DFT results

ZrVGe in I4/mmm by DFT-r2SCAN => mean atomic volume 17 Å³/atom
KPdPS4 in P42/mnm by DD-r2SCANH with spin-orbit coupling => calculated bandgap energy 3.5 eV
Cu$_{3}$AsSe$_{4}$ in I-42m by DFT-HSE06 => mean atomic volume 22 Å³/atom
Li$_{5}$Ni$_{2}$NbO$_{8}$ in P2 by DFT-HSE06 => calculated minimum vertical gap between the valence and conduction bands 2.67 eV, density 4.39 g/cm³
monoclinic bismuth chromite by DFT-PBE => mean atomic volume 12 Å³/atom [measured: volume 11.77 Å³/atom (80 K, diffraction)]
Ta$_{2}$Os$_{5}$IrB in P4/nmm by DFT-PBE => net magnetization 0.0 μB per atom
Rb$_{2}$KLuBr$_{6}$ in P2$_{1}$/c, gap: HSE06 by the Bethe-Salpeter equation (on r2SCAN's bands) => BSE binding energy of the lowest singlet exciton 1.776 eV, energy offset ΔE of the lowest optically bright exciton from the lowest singlet state 164 meV, total oscillator strength of the first bright excitonic transition 0.17 per nm³, f$_{osc}$ (first bright exciton, optimal polarization) 0.5 per nm³, E(S$_{1}$) − E(T$_{1}$) 155.0 meV
potassium pyrosulphate in Imm2 by DFT-r2SCAN => density 2.36 g/cm³, energy above the convex hull of competing phases 61 meV/atom, cohesive energy E$_{c}$ 4.22 eV per atom [measured: K2S2O7 (monoclinic, C2/c): density 2.512 g/cm³]